Compound; Space group; Theory; Result; observed
CrOCl; Pmmn; PBEsol, Reuss's bound, as under hydrostatic pressure; bulk modulus 5 GPa; bulk modulus = 29 GPa (orthorhombic FeOCl-type layered ambient phase, single crystal, single-crystal x-ray diffraction in diamond anvil cell)
h-HoMnO3; -; AM05; "elastic constant C33 335 GPa; elastic constant C44 94.8 GPa; elastic constant C66 58.8 GPa"; -
La3Ni; Pnma; DFT (r2SCAN); volume 30.6 Å³/atom; -
chalcopyrite AgFeSe2; -; hybrid DFT (HSE06); theoretical band gap 1.71 eV; band gap = 0.23 eV (chalcopyrite)
Th3P4-type La3Te4; -; PBE+D3; volume 31.1 Å³/atom; volume = 31.88 Å³/atom (diffraction)
Zn2Mo3O8; P63mc; r2SCAN+rVV10; volume 10.9 Å³/atom; volume = 11.03 Å³/atom (293 K, diffraction)
L12 ScPt3; Pm-3m; r2SCAN+D4; volume 15.6 Å³/atom; volume = 15.50 Å³/atom (diffraction)
CsCl-type LuPd; -; revPBE; formation energy -0.90 eV/atom; -
Ba2YInTe5; Cmc21; revPBE; volume 38.8 Å³/atom; volume = 35.49 Å³/atom (153 K, diffraction)
rock-salt HoN; -; optB86b-vdW; formation energy -1.96 eV/atom; formation enthalpy = -356 kJ/mol (rock salt)
cubic VN; -; B3LYP; theoretical band gap 1.70 eV; band gap = 0 eV (NaCl type, a metal, no gap)
hexagonal Sc3In; P63/mmc; DFT (PBE); spin moment of Sc 0.34 μB; ordered moment = 0.051 μB (for Sc, magnetisation)